First-principles data

When Cd5Se2Te3 (I-4m2) is calculated with PET-OMAD-S (machine-learned potential), the volume per atom is 31.7 Å^3/atom.
When NbZrPb2O6 (P4/mmm, No. 123) (at 20 GPa) is calculated with DFT-PBEsol, the volume per atom is 12.5 Å^3/atom.
When L12 Pd3La is calculated with DFT-r2SCAN, the volume per atom is 18.7 Å^3/atom. In the lab, it shows a volume of 18.85 Å³/atom (diffraction).
We ran rev-vdW-DF2 on PdAsSe (Immm, No. 71) (at 5 GPa) and found that its volume per atom is 18.0 Å^3/atom. When PdAsSe (P213) at ambient pressure is measured, the volume is 18.87 Å³/atom (diffraction).
We ran PET-OMAD-S+D3(BJ) (machine-learned potential) on Ga5P2As3 (I-4m2, No. 119) and found that its volume per atom is 21.0 Å^3/atom.
When PtIn6Ge2O9 (Fm-3m, No. 225) (+1.5% biaxial strain in the (001) plane) is calculated with SevenNet-l3i5 (machine-learned potential), the volume per atom is 15.1 Å^3/atom. In experiments on unstrained PtIn6Ge2O9 (Fm-3m), the volume is 14.14 Å³/atom (293 K, diffraction).
When AlGa5N6 (P3m1, No. 156) is calculated with PET-OMAD-S+D3(BJ) (machine-learned potential), the volume per atom is 11.0 Å^3/atom.
We ran DFT-PBE on Zr2SnCaO6 (P4/mmm, No. 123) and found that its volume per atom is 14.4 Å^3/atom.
We ran PET-OMAD-S+D3(BJ) (machine-learned potential) on KF (Fm-3m) (-2% uniaxial strain along [001]) and found that its volume per atom is 17.6 Å^3/atom. In the lab, unstrained KF (Fm-3m) shows a volume of 19.11 Å³/atom (diffraction).
We ran GFN1-xTB (tight binding) on ZrW2S6 (P3m1, No. 156) (-1.5% biaxial strain in the (0001) plane) and found that its volume per atom is 17.8 Å^3/atom.
When rhombohedral antimony (+2.4% uniaxial strain along [0001]) is calculated with DFT-PBE, the volume per atom is 32.0 Å^3/atom. Measurements on unstrained Sb (R-3m) find a volume of 29.96 Å³/atom (4 K, diffraction).
We ran DFT-PBEsol on TiZrHf2O8 (Pmm2, No. 25) (at 1.5 GPa) and found that its volume per atom is 10.6 Å^3/atom.
We ran DFT-PBEsol on CdGeBi4P2 (P-6m2, No. 187) (at 3 GPa) and found that its volume per atom is 24.5 Å^3/atom.
We ran PBE+U on VLuBa2O6 (Fm-3m, No. 225) and found that its volume per atom is 14.0 Å^3/atom.
When magnesium ditelluride (MgTe2) (P63/mmc, No. 194) is calculated with DFT-r2SCAN, the volume per atom is 33.0 Å^3/atom. When MgTe2 (Pa-3) is measured, the volume is 28.89 Å³/atom (diffraction).
We ran DFT-PBE on W2CsS6 (Fd-3m, No. 227) and found that its volume per atom is 27.8 Å^3/atom.
We ran DFT-PBEsol on TaHfMoC3 (P3m1) and found that its volume per atom is 11.0 Å^3/atom.
When SnZrSe4 (C2/m, No. 12) (+1% uniaxial strain along [001]) is calculated with PBE+D3(BJ), the volume per atom is 25.2 Å^3/atom.
When Zr6HfCN6 (Cm, No. 8) (+1.5% biaxial strain in the (100) plane) is calculated with PET-MAD-S 1.6 (machine-learned potential), the volume per atom is 12.5 Å^3/atom.
When cesium manganese chloride (CsMnCl3) (R-3m, No. 166) is calculated with DFT (LDA) (remark: not the ground state), the volume per atom is 25.2 Å^3/atom. In the lab, it shows a volume of 27.94 Å³/atom (diffraction).
We ran DFT-PBEsol on vanadium(V) oxide (V2O5) (I4/mmm, No. 139) and found that its volume per atom is 15.3 Å^3/atom. Experimentally, V2O5 (Pmmn) has a volume of 12.65 Å³/atom (diffraction).
When SnGeS3Se (Ima2) is calculated with DFT-PBE, the volume per atom is 23.5 Å^3/atom.
When As2AlB3N6 (P3m1) (at 8 GPa) is calculated with GFN1-xTB (tight binding), the volume per atom is 9.5 Å^3/atom.
We ran DFT-PBEsol on TaMoN2 (P-3m1) and found that its volume per atom is 10.2 Å^3/atom.